Computed values

Calculations on orthorhombic Bi<sub>2</sub>TeO<sub>6</sub> (Cmce) (ε_[010] = -1%, uniaxial) with GGA-PBEsol yield a volume of 13.3 Å^3/atom.

With HSE06, we obtain for rhombohedral Pt<sub>2</sub>AgIn<sub>4</sub> (R-3m) a volume of 22.2 Å^3/atom.

Calculations on BTe (Fmm2) (+3.38% shear strain between [010] and [100]) with M08-HX (remark: doubtful: the k-points may have missed a band edge, or a crossing of bands) yield a theoretical band gap of 3.79 eV.

With optB88-vdW, we obtain for orthorhombic TiV<sub>2</sub>CrN<sub>4</sub> (Cmmm) (remark: doubtful) a density of states N(E) averaged over approximately E<sub>F</sub> ± 0.2 eV of 0.799 states/eV per atom, a spin polarization ratio near the Fermi energy of -5.98 % and a largest local magnetic moment (spin contribution) of 1.778 μ_B.

Calculations on monoclinic GaNbO<sub>4</sub> (C2/m) (ε<sub>biax</sub> = +1.5% in the (001) plane) with GGA-PBEsol yield an E<sub>strained</sub> − E<sub>unstrained</sub> of 5.186 meV atom⁻¹ and an average in-plane stress (σ<sub>xx</sub> + σ<sub>yy</sub>)/2 (tensile > 0) of 4.808 GPa.

Calculations on C18H10Cl2O2S2 (P-1) with LDA yield a theoretical band gap of 1.26 eV. When C18H10Cl2O2S2 (P-1) is measured, the optical gap is 2.08 eV (295 K, optical spectroscopy).

With PET-MAD-S 1.6 (machine-learned potential), we obtain for orthorhombic Mg<sub>5</sub>Ag<sub>6</sub>Al (Immm) (at the lattice parameters of Mg<sub>5</sub>Ag<sub>6</sub>In) a bulk modulus of 60 GPa.

With GGA-PBEsol, we obtain for orthorhombic SrAuGe<sub>2</sub> (Cmcm) (ε<sub>biax</sub> = +1% in the (001) plane) a volume of 22.7 Å^3/atom.